Compound, Space group, Case, Method, Result, experimental value
Si2GeO6, C2, -, DFT-r2SCAN, lattice constant a 8.650 Å; lattice constant b 4.903 Å; lattice constant c 5.496 Å; density 3.203 g/cm³; mean distance to the nearest neighbour 1.631 Å; β of the conventional cell 90.58 °, -
In4PAs2Sb, Pm, uniaxial strain ε = -1% along [010], DFT (LDA), lattice constant a 6.115 Å; lattice constant b 4.260 Å; lattice constant c 8.635 Å; density 5.623 g/cm³; mean distance to the nearest neighbour 2.596 Å; shortest distance from In to its first shell of neighbours 2.547 Å, -
Sn, Pm-3m, at 2 GPa, DFT-PBEsol, lattice constant a 2.993 Å; density 7.350 g/cm³; mean distance to the nearest neighbour 2.993 Å; shortest distance from Sn to its first shell of neighbours 2.993 Å; longest distance from Sn to its first shell of neighbours 2.993 Å; change in volume -3.257 %, "Sn (white tin, I41/amd) at ambient pressure: density = 7.3 g/cm³ (293 K)"
Ni4GeSi3, R3, +3% biaxial strain in the (0001) plane, DFT-PBEsol, lattice constant a 6.554 Å; lattice constant c 7.638 Å; density 6.867 g/cm³; mean distance to the nearest neighbour 2.373 Å; shortest distance from Si to its first shell of neighbours 2.370 Å; longest distance from Si to its first shell of neighbours 2.867 Å, -
Sn2Mn3Nd2Ge3, Ibam, -, DFT-PBE, lattice constant a 10.35 Å; lattice constant b 12.73 Å; lattice constant c 6.098 Å, -
AlInPAs, R3m, +1% isotropic strain within the (10-10) plane, DFT-PBEsol, lattice constant a 4.063 Å; lattice constant c 20.30 Å; density 4.217 g/cm³; mean distance to the nearest neighbour 2.480 Å; shortest distance from As to its first shell of neighbours 2.461 Å; longest distance from As to its first shell of neighbours 2.577 Å, -
ordered InSe0.25S0.75, Pm, -, DFT-PBEsol, lattice constant a 4.405 Å; lattice constant b 3.994 Å; lattice constant c 10.79 Å; density 5.550 g/cm³; mean distance to the nearest neighbour 2.542 Å; β of the conventional cell 90.32 °, -
Ti2Ga, P63/mmc, +1% uniaxial strain along [11-20], DFT-PBE, lattice constant a 4.526 Å; lattice constant c 5.461 Å; density 5.632 g/cm³; mean distance to the nearest neighbour 2.654 Å; shortest distance from Ti to its first shell of neighbours 2.615 Å; longest distance from Ti to its first shell of neighbours 2.968 Å, "unstrained Ti2Ga (P63/mmc): a = 4.51, c = 5.5 Å (diffraction)"